In the lab, SnRb2Cl6 (Fm-3m) shows a refractive index of 1.665 (powder, at 589 nm, grain immersion in white light). Calculations on SnRb2Cl6 [R-3, #148] with SG4 yield an average electronic part of the relative permittivity of 2.916 and a direction-averaged n(0) of 1.708.